Computed values

In experiments on unstrained VLaO4 (monoclinic monazite, P21/c), the band gap is 3.5 eV (powder). TASK predicts that VLaO4 (space group C2/c) (on the lattice of LaNbO4) has a theoretical VBM–CBM gap of 3.73 eV.

Experiment gives GaAgSe2 (I-42d) a band gap of 1.8 eV (powder, optical band gap). HSE06 predicts that chalcopyrite GaAgSe2 has a theoretical VBM–CBM gap of 1.40 eV.

LDA predicts that GaRbCs2F6 (space group R-3) has a theoretical VBM–CBM gap of 6.05 eV.

HSE06 gives BaZnO2 (space group Cmcm) (+2% biaxial strain in the (010) plane) a theoretical VBM–CBM gap of 3.74 eV.

DD-r2SCANH gives SrAg2S2 (space group P-3m1) a theoretical VBM–CBM gap of 2.24 eV.

HSE06 gives AlGaInSb3 (space group Cm) a theoretical VBM–CBM gap of 0.95 eV.

TASK gives SnCd4GeO8 (space group C2/m) (+1.5% biaxial strain in the (010) plane, other dimensions held) a theoretical VBM–CBM gap of 1.59 eV.

optB88-vdW gives Cu8WCr (space group P2/m) a theoretical VBM–CBM gap of 0.00 eV.

M11 gives Sr2F2ClBr (space group P4mm) (on the lattice of Ba2F2ClBr) a theoretical VBM–CBM gap of 11.01 eV.

SCAN predicts that Ga2NAs (space group R3m) (at 6 GPa) has a theoretical VBM–CBM gap of 0.00 eV.

Experimentally, ZnS (F-43m) has a band gap of 3.54 eV (zincblende, 300 K, direct). PBE0 predicts that zinc-blende ZnS (space group F-43m) has a theoretical VBM–CBM gap of 4.07 eV.

HSE06 predicts that AlCd2NaSe4 (space group I-4) (at 2 GPa) has a theoretical VBM–CBM gap of 2.51 eV.

sX-LDA predicts that CdZnBe2S4 (space group Pm) has a theoretical VBM–CBM gap of 3.07 eV.

HSE06 predicts that GaInLi2O4 (space group I-4) (at 12 GPa) has a theoretical VBM–CBM gap of 4.13 eV.

HSE06 predicts that NbSnGe2 (space group Pmc21) has a theoretical VBM–CBM gap of 0.00 eV.

SCAN+rVV10 predicts that Al3AgAs2Te2 (space group P-4m2) has a theoretical VBM–CBM gap of 1.05 eV.

HSE06 gives NbRbSe3 (space group Cmc21) a theoretical VBM–CBM gap of 0.00 eV.

B3LYP gives AlTlZnSe3Te (space group P1) a theoretical VBM–CBM gap of 1.63 eV.

B3LYP predicts that CS2 (space group R-3c) has a theoretical VBM–CBM gap of 4.20 eV.

r2SCAN predicts that rutile-type CrO2 (remark: not the ground state) has a theoretical VBM–CBM gap of 0.00 eV.

AM05 predicts that ordered TiSe0.5S0.5 (space group Imma) has a theoretical VBM–CBM gap of 0.00 eV.

mBJ gives Al4PAs3 (space group R3m) (+1% biaxial strain in the (0001) plane) a theoretical VBM–CBM gap of 2.18 eV.

rev-vdW-DF2 predicts that BSe (space group R-3m) (on the lattice of BS) has a theoretical VBM–CBM gap of 1.77 eV.

HSE06 gives MgLaSc2Pt2 (space group C2/m) a theoretical VBM–CBM gap of 0.00 eV.